DFT results

LDA gives a Sb atom occupying a Se lattice site (SbSe) (next to 4 Hg) in MgHg3Se2Te2 in Pmm2 (1 out of 8) a calculated HOMO-LUMO energy gap ΔEHL of 0.000 eV.
PBEsol predicts that Ba5P4(001) surface in Cmce (16.7 Å thick film) (remark: doubtful: this method may have relaxed the cell to another structure than the given one) has a calculated lowest direct bandgap of 0.974 eV.
HSE06 gives As substituting for Se (8-fold site) in CmSe2 in P4/nmm (1 in 16) (remark: doubtful) a net spin magnetic moment per cell of 55.16 Bohr magnetons.
r2SCAN gives InAl3Sb4(11-20) surface in R3m (11.1 Å thick film) a CBM depth below vacuum of 4.16 eV.
PBEsol predicts that Hf4GePN2(11-20) surface in P-6m2 (6.6 Å thick film) has a vacuum work function of 3.76 eV.
HSE06 gives ScVO4 in P2/c a calculated bandgap of 3.51 eV. As measured, ScVO4 (I41/amd) has an optical gap of 3.49 eV (77 K, lowest band of the luminescence excitation spectrum).
HSE06 predicts that VTe2 in P-3m1 has a maximum local spin moment of 1.864 Bohr magnetons.
N12 predicts that a P atom occupying a Sb lattice site (PSb) (site 5 of 5) in Ga8As3Sb5 in P1 (1 out of 10) has a density of electronic states g(E) within roughly 0.4 eV on either side of the Fermi level of 0.047 states/eV per atom.